[r2SCAN+D3(BJ)] rhombohedral Ba₂SrV₂O₈ (space group R-3m, rhombohedral): direction-averaged hole mass mh (harmonic mean) = 2.571 mₑ
[TPSS] trigonal BaTa₂Se₆ (space group P-31m, trigonal) (remark: doubtful): direction-averaged hole mass mh (harmonic mean) = 0.340 mₑ
[rVV10] rhombohedral TiNb₃S₈ (space group R3m, rhombohedral) (remark: without LO-TO splitting): highest-frequency Γ mode without LO–TO splitting = 373 1/cm
[rev-vdW-DF2] Sn3Si5 (space group R3m), at 4 GPa: density of states within about 0.2 eV of the Fermi energy = 0.026 states/eV per atom
[DFT (r2SCAN)] fluorite-type lanthanum dihydride (space group Fm-3m, cubic): density of states within about 0.2 eV of the Fermi energy = 0.305 states/eV per atom, average Fermi velocity = 5.327 10⁵ m/s, direction-averaged Drude plasma frequency = 3.974 eV, direction-averaged resistivity scaling figure of merit (ρ0λ) = 17.33 10⁻¹⁶ Ω m² [measured: LaH2 (Fm-3m): plasma energy = 3.88 eV (film, ellipsometry)]
[hybrid DFT (HSE06)] monoclinic Li₂ThSnSe₄ (space group P2/m, monoclinic), -3% biaxial strain in the (001) plane, other dimensions held: theoretical bandgap = 0.9 eV
[DFT (r2SCAN)] monoclinic Lu₃CuAg₂O₆ (space group C2/m, monoclinic) (remark: doubtful): direction-averaged hole mass mh (harmonic mean) = 3.910 mₑ
[rev-vdW-DF2] rhombohedral PbAs₂S₄ (space group R-3m, rhombohedral): frequency of the lowest Γ-point optical mode (negative values denote imaginary frequencies) = 41.40 1/cm
[HISS+SOC] monoclinic BaCu₂Al (space group C2/m, monoclinic) (remark: doubtful: the k-mesh, or the interpolation on it, may be too coarse): density of states within about 0.4 eV of the Fermi energy = 0.487 states/eV per atom
[DFT (r2SCAN)] trigonal ordered In₀.₅Al₀.₅Sb (space group P3m1, trigonal), +1.5% biaxial strain in the (11-20) plane: theoretical bandgap = 0.6 eV
[DFT (r2SCAN)] triclinic Ag₂Sn (space group P-1, triclinic): volume = 20 A^3/atom
[DFT (PBEsol)] Sn2HfSiO8 (space group Cmmm): ε(0) = 21